crystal  symmetry  system  theory  remark  atomic volume [A^3/atom]  measured
barium tantalum nitride BaTaN3  Cmcm  -  DFT-PBEsol  -  17.4  -
intermetallic Ta2NbIrNi2  I4mm  -  HISS  -  14.6  -
ordered Sc0.5Al0.5BN2  Pm  -  DFT (r2SCAN)  -  8.9  -
WCu2  P6/mmm  -  rSCAN  -  12.9  -
Sr3CaS4  Cmmm  -  DFT-PBEsol  -  25.5  -
magnesium indium zirconium nitride MgIn2ZrN4  I-42m  -  PBE0  -  14.8  -
K4SiGeP4  I222  -2% uniaxial strain along [001]  PET-MAD-S 1.6+D3(BJ) (machine-learned potential)  -  26.7  -
yttrium silicide YSi2  P6/mmm  +3.6% uniaxial strain along [1-100]  r2SCAN+rVV10  -  18.9  unstrained YSi2 (P6/mmm): volume 17.71 Å³/atom (diffraction)
magnesium tin selenide MgSn2Se3  P-3m1  -  TPSS  -  25.4  -
α-Li2O  -  -  MACE-MPA-0 (machine-learned potential)  -  8.4  volume 8.22 Å³/atom (diffraction)
intermetallic CaLaInSn  F-43m  -  PET-OMat-S (machine-learned potential)  -  29.7  -
Pt2CuAl2  P3m1  -  HSE12s  -  15.7  -
ScK2O6Cl  Fm-3m  -  MACE-MPA-0 (machine-learned potential)  -  12.0  -
SnZrSSe3  P3m1  -  rVV10  -  25.9  -
intermetallic Ni2AgAl3  Cmmm  -  DFT (LDA)  -  12.6  -
ordered InAs0.8Sb0.2  R3m  at 1 GPa  PET-OMAD-S (machine-learned potential)  -  28.9  -
hexagonal Y2O3  P-3m1  +1.5% uniaxial strain along [1-100]  BEEF-vdW  -  13.9  unstrained Y2O3 (Ia-3): volume 14.81 Å³/atom (diffraction)
ordered YSb0.2As0.8  Immm  -  DFT (r2SCAN)  -  25.7  -
MgZn7S4Se4  P3m1  -  DFT-PBEsol  -  21.2  -
Y2NiZnSi2  Pmm2  at 10 GPa  DFT (r2SCAN)  doubtful: the cell's symmetry or starting geometry may have kept it from a lower structure  17.1  -
BiTaO4  C2  -  hybrid DFT (HSE06)  -  15.4  BiTaO4 (Pnna): volume 13.72 Å³/atom (diffraction)
titanium nitride Ti4N  Cmmm  -  DFT-PBEsol  -  14.2  -
lead selenide PbSe2  I4/mcm  +0.75% uniaxial strain along [100]  DFT-PBEsol  -  26.2  -
intermetallic MgIrZn2  P4/mmm  -  DFT (r2SCAN)  -  14.4  -